First-principles data

Calculations on ZrPt2Se3Te3 (P3m1) with BEEF-vdW yield a cell volume per atom of 26.3 Å^3/atom.
With r²SCAN, we obtain for Sn7Ge6PbSi2 (Pm) a cell volume per atom of 28.7 Å^3/atom.
With HSE06, we obtain for BaCdPH (P6_3mc) (on the lattice of BaCaPH) a calculated smallest valence-to-conduction band gap at the same k-point of 1.162 eV.
With PBEsol, we obtain for GaNbO4 (F-43m) a bulk modulus B_0 of 91 GPa.
Calculations on Cu2CdTiS4 (I-42m) with PBEsol yield an electron band mass of 0.82 m₀.
With r²SCAN, we obtain for MoCuZn (P4mm) a phonon resistivity ρ_ph perpendicular to c at T = 300 K of 12.97 uOhm cm, an e-ph resistivity at 300 K (I ∥ c) of 26.22 uOhm cm, an electron-phonon coupling parameter of 0.520 and an electron mean free path at 300 K of 7.558 nm.
Calculations on AlAsO4 (P2/c) with CHGNet 0.3.0 (machine-learned potential) yield a bulk modulus B_0 of 209 GPa. Experimentally, AlAsO4 (trigonal, P3121) has a bulk modulus of 36 GPa.
With rev-vdW-DF2, we obtain for Bi2O2BrI (P4mm) an elastic modulus C33 of 27.78 GPa, an elastic modulus C44 of 15.76 GPa and a ν_H of 0.241.
With rVV10, we obtain for BiSCl (P2_1/m) a cell volume per atom of 28.6 Å^3/atom. When BiSCl (Pnma) is measured, the volume is 25.33 Å³/atom (diffraction).
Calculations on GaAl6N3As4 (R3m) with PET-MAD-S 1.6 (machine-learned potential) (remark: without LO-TO splitting) yield a top zone-centre optical mode of 723 cm^-1.
With r²SCAN, we obtain for Nb2C (P-3m1) (-2.4% uniaxial strain along [0001]) (remark: without LO-TO splitting) a top zone-centre optical mode of 618 cm^-1.
With r²SCAN, we obtain for SrInN (P4/nmm) an E_f of -0.60 eV atom⁻¹.
With r2SCAN+SOC, we obtain for Cs2SnH6 (P-3m1) an E_f of -0.10 eV atom⁻¹.
Calculations on InAl2PAs2 (P3m1) (+2% uniaxial strain along [0001]) with r²SCAN yield a cell volume per atom of 24.0 Å^3/atom.
Calculations on W2Mo2Ge3Si5 (P4mm) with PBEsol yield a bulk modulus B_0 of 210 GPa.
With PBEsol, we obtain for Cs2RbSbF6 (Fm-3m) a calculated smallest valence-to-conduction band gap at the same k-point of 4.041 eV.
With r²SCAN, we obtain for CuAgB2S2Se2 (C2) (+1.6% biaxial strain in the (010) plane, other dimensions held) (remark: without LO-TO splitting) a top zone-centre optical mode of 623 cm^-1.
With r²SCAN, we obtain for MgZn3S3Se (Amm2) (-3% biaxial strain in the (001) plane) an E(ε) − E(0) of 10.10 meV per atom and a mean in-plane normal stress in the tension-positive convention of -2.629 GPa.
Calculations on VOBr (Pmmn) with optB88-vdW yield a D(E) averaged from about 0.4 eV below to about 0.4 eV above E_F of 0.767 states/eV per atom, a spin polarisation near the Fermi level of 99.96 % and a maximum atom-resolved spin moment of 1.867 μB.
With r²SCAN, we obtain for Rb6OPo2 (P-3m1) an E_f of -1.12 eV atom⁻¹.
Calculations on NaInSe2 (R3m) with PET-OMat-S (machine-learned potential) yield an average κ_L at 300 K of 1.295 W/(m·K), a κ_ph(300 K) perpendicular to the c axis of 1.585 W/(m·K), a c-axis κ_lat at 300 K of 0.715 W/(m·K) and an average lattice thermal conductivity of the isotopically pure crystal at 300 K of 1.298 W/(m·K).
With mBJ, we obtain for TiSi2C3 (I-4m2) (remark: doubtful) an electron band mass of 0.37 m₀.
With PBEsol, we obtain for BaSr3Cl4Br4 (I4mm) an electron band mass of 0.39 m₀.
With PBEsol, we obtain for MgZnCd5Te7 (Cm) (at 4 GPa) (remark: doubtful) an average electronic part of the relative permittivity of 8.166 and a long-wavelength index of refraction (isotropic average) of 2.858.